Calculated properties

PBEsol run on InAlO3 [C2/m], (100) face, 6.3 Å film finished: surface energy = 0.47 J/m²
r2SCAN run on KTlO [C2/m] finished: lattice constant a = 12.98 Å, lattice constant b = 3.622 Å, lattice constant c = 6.254 Å, density = 6.123 g/cm³, mean distance to the nearest neighbour = 2.448 Å, mean distance from K to its 3 nearest neighbours = 2.685 Å [experiment: a = 12.87, b = 3.621, c = 6.286 Å (structure determination, on the paper's own axes)]
SevenNet-0 (machine-learned potential) run on WMo5 [C2/m] finished: formation energy = -0.01 eV per atom
rVV10 run on Sb4S3Se3, nanosheet finished: mean distance to the nearest neighbour = 2.628 Å, height between the outermost atoms = 10.99 Å, lattice constant a = 3.986 Å, lattice constant b = 11.38 Å, mean distance from Sb to its 3 nearest neighbours = 2.686 Å